We ran HSE06@PBE on Al5InWO12 in #1 (+1% biaxial strain in the (001) plane) and found that its calculated direct gap Eg,dir is 4.873 eV.
We ran DFT (PBEsol) on Pd3In in Pm-3m and found that its calculated Eg is 0.00 eV.
When CrCoBr4 in #65 (at 2 GPa) is calculated with DFT (PBEsol), the a is 8.215 angstrom, the length of lattice vector b is 8.418 angstrom, the unit-cell edge length c is 3.757 angstrom, the theoretical density is 5.505 g/cm³, the average nearest-neighbor distance ⟨dNN⟩ is 2.496 angstrom and the smallest first-neighbour distance of cobalt is 2.482 angstrom.
We ran DFT (PBEsol) on HgCd3S2Te2 in #156 and found that its E_form is -0.37 eV/atom.
When CoCu in #166 is calculated with DFT (PBE), the DOS within ~0.2 eV of EF is 0.936 states/eV per atom, the average Fermi velocity is 3.527 10⁵ m/s, the electron spin polarization in an energy window around EF is -64.03 % and the largest atomic spin magnetic moment is 1.604 μ_B.
We ran PET-OMat-S (machine-learned potential) on ScLi2 in #139 and found that its volume is 20.3 Å³ per atom.
When a sheet of WRe2S3Se3 (+2% biaxial strain in its plane) is calculated with HSE06@PBE, the calculated direct gap Eg,dir is 1.084 eV.
When W4SSe6Te in Cm (-2.25% biaxial strain in the (100) plane, other dimensions held) is calculated with r²SCAN+D3(BJ) (remark: doubtful), the conduction-band effective mass is 0.44 m0.
When InAlO3 in #140 is calculated with DFT (PBE) (remark: doubtful), the harmonic average of the effective mass of holes over crystal directions is 2.349 m0.
When Sn4Ge3 in C2/m is calculated with r²SCAN+rVV10, the calculated Eg is 0.00 eV.
When Na2HPO4 in #4 (-0.5% uniaxial strain along [010]) is calculated with PET-OMat-S (machine-learned potential), the volume is 11.9 Å³ per atom.
We ran DFT (PBEsol) on CdZnSSe in #160 (-0.5% biaxial strain in the (0001) plane) and found that its perpendicular strain ε⊥ along the (0001) normal is 0.366 %.
We ran SevenNet-l3i5+D3(BJ) (machine-learned potential) on SnSiGeAs4 in #3 and found that its volume is 24.2 Å³ per atom.
We ran DFT (PBE) on Li3Ti2Zn3 in #99 and found that its DOS within ~0.2 eV of EF is 0.845 states/eV per atom.
We ran DFT (PBEsol) on Pt5InP in #123 (-1.5% biaxial strain in the (001) plane) and found that its volume is 15.3 Å³ per atom.
We ran r²SCAN+rVV10 on open-framework Si (Si24) in #63 (-1.5% biaxial strain in the (100) plane) and found that its harmonic average of the effective mass of holes over crystal directions is 0.295 m0, its E_strain is 6.331 meV/atom and its avg. in-plane stress (+ = tension) is -3.216 GPa. Measurements on unstrained Si (phase not stated) find a hole mass of 0.16 m_e (smallest effective mass).
When MgGe2ZnO4 in #156 is calculated with SCAN, the harmonic average of the effective mass of holes over crystal directions is 2.631 m0.
We ran rev-vdW-DF2 on rammelsbergite (NiAs2) in Pnnm (+1.6% biaxial strain in the (001) plane) and found that its volume is 17.1 Å³ per atom. In experiments on unstrained NiAs2 (Pnnm), the volume is 16.29 Å³/atom (diffraction).
We ran DFT (PBE) on TaSbO5 in #1 (P1 order with 67% unlike pairs) (remark: doubtful: it includes the strain energy of another functional's geometry) and found that its E_form is -2.04 eV/atom.
When LiAg2AsO4 in #121 is calculated with SevenNet-l3i5 (machine-learned potential), the volume is 13.9 Å³ per atom.
When CsNdTe2 in #166 is calculated with r2SCAN meta-GGA (remark: not the ground state), the DOS within ~0.2 eV of EF is 1.228 states/eV per atom, the average Fermi velocity is 1.119 10⁵ m/s, the electron spin polarization in an energy window around EF is 98.01 % and the largest atomic spin magnetic moment is 2.950 μ_B.
We ran DFT (PBE) on CoNi4Si10 in I4/mmm (+2% biaxial strain in the (001) plane) and found that its DOS within ~0.4 eV of EF is 0.251 states/eV per atom, its E_strain is 4.562 meV/atom and its avg. in-plane stress (+ = tension) is 2.860 GPa.
We ran GFN1-xTB (tight binding) on ordered Sn0.375Si0.625 in #215 (on the lattice of Si5Ge3) and found that its wavenumber of the lowest-lying optical phonon at the Brillouin zone centre (negative if imaginary) is -79.40 1/cm.
We ran DFT (PBE) on Bi2O2S in #139 and found that its volume is 18.5 Å³ per atom.